Computed values

Task: estimate the PBE result for an isolated sheet of SSeSn.
Answer: electron affinity (EA) 5.30 eV

Task: estimate the PBE result for t-O₂Zr.
Answer: calculated Eg^dir 4.165 eV
In experiments on O2Zr (tetragonal, P42/nmc), the smallest direct gap is 5.87 eV (film, nanostructure, 5 nm layers in Al2O3 nanolaminate, Al2O3 absorption subtracted, optical transmission and reflection).

Q: What does PBEsol give for CrW3CN3 (P3m1)?
A: The D(E) averaged from about 0.2 eV below to about 0.2 eV above EF is 0.472 states/eV per atom.

Q: What does PBE give for Li₂O₆TaV (R3, no. 146) (on the lattice of Li2TaNbO6)?
A: The calculated energy band gap is 2.45 eV.

Task: estimate the LDA result for GaSb (Pa3̄, no. 205) (remark: doubtful: it includes the strain energy of another functional's geometry).
Answer: total-energy difference E − E_P4/nmm -196.9 meV/atom

Task: estimate the PET-OMat-S (machine-learned potential) result for moissanite-6H (CSi) (started as P63mc).
Answer: V/N 10.5 A^3/atom
Measurements on it find a volume of 10.36 Å³/atom (6-layer polytype, diffraction).

Task: estimate the PBEsol result for FePt₃ (P4/mmm, no. 123) (+2.25% biaxial strain in the (001) plane, other dimensions held).
Answer: D(E) averaged from about 0.4 eV below to about 0.4 eV above EF 0.962 states/eV per atom, largest atomic spin magnetic moment 3.256 μ_B, E_strained − E_unstrained 23.06 meV/atom and average in-plane stress (tensile positive) 10.88 GPa
Experiment gives unstrained FePt3 (Pm-3m) an ordered moment of 3.3 μB (for Fe, neutron diffraction).

Q: What does GW (G₀W₀@PBE) give for LiNaSe (F4̄3m, no. 216)?
A: The calculated Eg^dir is 4.086 eV.